- HMnOBr (space group Cmc21): DFT (PBEsol) cell volume per atom 14.1 A^3/atom
- Co5Al4Ge (space group P4/mmm): DFT (LDA) (remark: doubtful) cell volume per atom 11.0 A^3/atom
- Rb2SnClBr5 (space group I4mm): rev-vdW-DF2 cell volume per atom 32.9 A^3/atom
- Ir4AgCu (space group Amm2): DFT (r2SCAN) cell volume per atom 14.3 A^3/atom
- Mg3BN3 (space group P4/mmm), (100) biaxial strain, ε = -0.75%: DFT (r2SCAN) cell volume per atom 10.5 A^3/atom [measured: unstrained Mg3BN3 (P63/mmc): volume 12.46 Å³/atom (diffraction)]
- PdPt4Ni3 (space group I4/mmm): r2SCAN+rVV10 cell volume per atom 13.5 A^3/atom
- C2H12Ga2N2 (space group P21/c), pressurized to 2 GPa: HSE06+D3(BJ) cell volume per atom 8.3 A^3/atom
- HfZr2Pt4Ge4 (space group Immm), pressurized to 8 GPa: DFT (PBEsol) cell volume per atom 16.2 A^3/atom